Calculated properties

SevenNet-l3i5 (machine-learned potential) predicts that HgZnSe2 in P3m1 (+1% uniaxial strain along [0001]) has an energy difference ΔE with respect to the unstrained lattice of 0.589 meV per atom and a tension-positive uniaxial stress of 0.697 GPa.
MACE-MPA-0 (machine-learned potential) gives Au3Ag3Sn2 intermetallic in P-6m2 a formation enthalpy of -0.1 eV per atom.
r2SCAN gives alpha-sodium manganese dioxide (remark: not the ground state) a computed electronic band gap of 1.6 eV.
PBEsol predicts that NiPt intermetallic in P-6m2 has a formation enthalpy of 0.0 eV per atom. Measurements on NiPt (P4/mmm) find a formation enthalpy of -19 kJ/mol, or -0.096 eV/atom (298 K, calorimetry).